First-principles data

PBE+D3(BJ) gives ordered InTe0.5Se0.25S0.25 [Pm, No. 6] an average volume per atom of 31.6 A^3/atom. PET-OMat-S (machine-learned potential) predicts that Sc2AlBP4 [Cm] has an average volume per atom of 19.3 A^3/atom. Experiment gives AlPO4 (P3221) a volume of 12.88 Å³/atom (298 K, diffraction). MACE-MPA-0 (machine-learned potential) predicts that AlPO4 [P21] has an average volume per atom of 16.4 A^3/atom. In the lab, NbO2 (I41/a) shows a volume of 11.69 Å³/atom (diffraction). SevenNet-l3i5 (machine-learned potential) predicts that niobium dioxide [Fddd, No. 70] has an average volume per atom of 12.5 A^3/atom. Measurements on GaNb3 (Pm-3n) find a volume of 17.21 Å³/atom (diffraction). r2SCAN meta-GGA predicts that A15 GaNb3 has an average volume per atom of 17.2 A^3/atom. In experiments on CaF2 (Fm-3m), the volume is 13.59 Å³/atom (diffraction). GGA-PBE gives fluorite calcium fluoride an average volume per atom of 13.9 A^3/atom. GGA-PBE gives Ag3ClF2 [I4/mmm] an average volume per atom of 18.0 A^3/atom. GGA-PBE predicts that LaSbTe [P4/nmm, No. 129] has an average volume per atom of 31.4 A^3/atom. DFT-LDA predicts that AgTi3S3 [P63/mmc, No. 194] has an average volume per atom of 17.7 A^3/atom. Experiment gives AgP2VSe6 (C2) a volume of 23.35 Å³/atom (diffraction). r²SCAN+D3(BJ) predicts that AgP2VSe6 [C2] has an average volume per atom of 23.1 A^3/atom. In the lab, ZnNi (P4/mmm) shows a volume of 12.19 Å³/atom (diffraction). r2SCAN meta-GGA predicts that beta1-ZnNi has an average volume per atom of 11.6 A^3/atom. GGA-PBEsol gives SnGeC2 [Cm] an average volume per atom of 13.8 A^3/atom. In the lab, KCl (Fm-3m) shows a volume of 31.15 Å³/atom (diffraction). PET-OMat-S (machine-learned potential) gives potassium chloride an average volume per atom of 32.5 A^3/atom. PET-MAD-S 1.6 (machine-learned potential) predicts that AgW3 [Cmmm, No. 65] has an average volume per atom of 16.2 A^3/atom. GGA-PBEsol gives Cd2ZnHgTe4 [Cm] an average volume per atom of 32.6 A^3/atom. PET-MAD-S 1.6 (machine-learned potential) gives ordered In0.5Ga0.5As0.5P0.5 [P3m1, No. 156] an average volume per atom of 24.3 A^3/atom.